{"formula": "RbCu2VS4", "sg": "Ama2, orthorhombic", "xc": "BLYP", "calculated bandgap [eV]": 1.06, "lab value": "band gap = 1.45 eV (optical measurement)"}
{"formula": "CsAg5Te3", "sg": "P42/mnm, tetragonal", "xc": "HSEsol", "calculated bandgap [eV]": 0.53}
{"formula": "monoclinic gallium telluride", "case": "using the r2SCAN-rVV10 relaxed structure", "xc": "G0W0 from HSE06", "calculated bandgap [eV]": 2.05, "lab value": "band gap = 1.66 eV (298 K)"}
{"formula": "Magnéli phase tetravanadium heptoxide", "case": "based on the r²SCAN + U crystal structure", "xc": "HLE17", "calculated bandgap [eV]": 0.15, "lab value": "band gap = 0.15 eV"}
{"formula": "Yb2CdS4", "sg": "Fd-3m", "xc": "HSE06", "calculated bandgap [eV]": 2.14, "lab value": "band gap = 2.4 eV (powder, 300 K, optical)"}
{"formula": "monoclinic thallium gallium diselenide", "case": "using the r2SCAN-rVV10 relaxed structure", "xc": "an optimally tuned hybrid with spin-orbit coupling", "calculated bandgap [eV]": 1.91, "lab value": "band gap = 1.93 eV"}
{"formula": "orthorhombic PdSe2", "sg": "Pbca", "xc": "HSE06", "calculated bandgap [eV]": 1.59, "lab value": "band gap = 0.49 eV (layered pentagonal, 300 K, photoconductor spectral response)"}
{"formula": "NaCl-type lithium bromide", "xc": "B3LYP", "calculated bandgap [eV]": 6.43, "lab value": "optical gap = 7.2 eV (lowest absorption peak)"}
{"formula": "Zn2Mo3O8", "sg": "P63mc, hexagonal", "xc": "r²SCAN", "calculated bandgap [eV]": 1.92, "lab value": "band gap = 1.9 eV"}
{"formula": "Pb2V2O5(SeO3)2", "sg": "P-1, triclinic", "xc": "B3LYP", "calculated bandgap [eV]": 4.19, "lab value": "Pb2V2O5(SeO3)2 (triclinic): band gap = 2.39 eV"}
{"formula": "K2ZnSn2Se6", "sg": "P4/ncc, tetragonal", "xc": "r²SCAN0", "calculated bandgap [eV]": 3.56, "lab value": "K2ZnSn2Se6 (tetragonal): band gap = 1.71 eV"}
{"formula": "copper nitride", "sg": "Pm-3m, cubic", "case": "using the r²SCAN-relaxed structure", "xc": "HSE06 with spin-orbit coupling", "calculated bandgap [eV]": 0.76, "lab value": "optical gap = 1.92 eV (anti-ReO3, UV-vis absorption)"}
{"formula": "CsSmGeSe4", "sg": "P212121, orthorhombic", "case": "using the r2SCAN-rVV10 relaxed structure", "xc": "HSE06", "remark": "4f levels left out", "calculated bandgap [eV]": 2.57, "lab value": "band gap = 2.2 eV (orthorhombic)"}
{"formula": "Tl2Hg3S4", "sg": "C2/c", "xc": "revTPSS", "calculated bandgap [eV]": 1.66, "lab value": "optical gap = 2.05 eV (at an unstated temperature)"}
{"formula": "alpha-cesium chloride", "sg": "Pm-3m, cubic", "case": "using the r2SCAN-rVV10 relaxed structure", "xc": "DD-RSH-CAM with spin-orbit coupling", "calculated bandgap [eV]": 8.56, "lab value": "band gap = 8.3 eV"}
{"formula": "tetragonal barium peroxide", "xc": "HSE06", "calculated bandgap [eV]": 3.72}